Simulation summary

Formula	Symmetry	System	Method	Remark	Result	measured
tetragonal BeCaF4	I4_1/a	-	HSE06	doubtful: it includes the strain energy of another functional's geometry	ΔEf -3.75 eV atom⁻¹	-
orthorhombic WYN3	Pmc2_1	-	rev-vdW-DF2	-	calculated Eg 1.58 eV	-
orthorhombic NiSi	Pmmn	-	PBEsol	-	bulk modulus B0 190 GPa	bulk modulus 162 GPa (powder, 300 K, diamond anvil cell XRD to 44 GPa)
tetragonal Rh2NbTi5	P-4m2	-	PET-OMAD-S (machine-learned potential)	-	bulk modulus B0 148 GPa	-
SnC	P42/mnm	-0.5% uniaxial strain along [001]	PBEsol	without LO-TO splitting	highest Γ-point phonon frequency 686 cm⁻¹	-
rhombohedral Al4Pt	R-3m	-	r2SCAN	-	ρ0λ along c 7.492 10⁻¹⁶ Ω m²	-
orthorhombic ordered Mg0.5Cd0.5S0.5Se0.5	Pmc2_1	-	PBEsol	-	lowest optical phonon frequency at Γ (imaginary shown as negative) 40.34 cm⁻¹; direction-averaged optical dielectric constant 5.449; long-wavelength refractive index n∞ averaged over polarisation directions 2.334	-
monoclinic In4BAs3Sb2	Cm	-	PET-OMat-S (machine-learned potential)	-	elastic-constant Debye temperature TD 239.3 K	-
tetragonal Sr2SH2	I4/mmm	-	PBEsol	-	VRH shear modulus G 23.73 GPa; Young's modulus E in the Hill approximation 61.03 GPa; second-order elastic constant C11 112.4 GPa; second-order elastic constant C12 11.95 GPa; second-order elastic constant C13 22.01 GPa	-
AgSiF6	P-1	-	PBEsol	-	electronic density of states near the Fermi level (within about 0.2 eV) 0.671 states/eV per atom	-
Sn2AsS	R-3m	-1.2% uniaxial strain along [11-20]	PET-OMat-S (machine-learned potential)	without LO-TO splitting	highest Γ-point phonon frequency 158 cm⁻¹	-
tetragonal GaCd2CuSe4	I-4	(110)-plane biaxial strain: -3.6%	LDA	-	lowest optical phonon frequency at Γ (imaginary shown as negative) 41.92 cm⁻¹	-
cubic Co4AgTa	F-43m	-	optB86b-vdW	-	ΔEf -0.03 eV atom⁻¹	-
trigonal Zn5MgO6	P-3m1	uniaxially strained by +1% along [0001]	HSE06	-	calculated Eg 3.08 eV	-
tetragonal ordered Cs0.5Rb0.5CaBi	P4mm	-	BLYP	-	bulk modulus B0 14 GPa	-
MoZn2Ga	P4/mmm	-	BLYP	-	ΔEf -0.05 eV atom⁻¹	-